Simulation summary

We ran rev-vdW-DF2 on InAl3P3N (Pmm2) and found that its volume is 18.8 Å³ per atom.

When MgFeCl6 (R-3) is calculated with DFT (PBEsol) (remark: doubtful), the volume is 20.1 Å³ per atom.

When C₇H₃F₂As (P2₁/m, monoclinic) is calculated with r2SCAN+D3(BJ), the volume is 13.3 Å³ per atom.

When MgAl₂O₄ spinel (Fd3̄m, cubic) (-0.5% biaxial strain in the (110) plane) is calculated with r2SCAN meta-GGA, the volume is 9.3 Å³ per atom. In experiments on unstrained MgAl2O4 (Fd-3m), the volume is 9.87 Å³/atom (diffraction).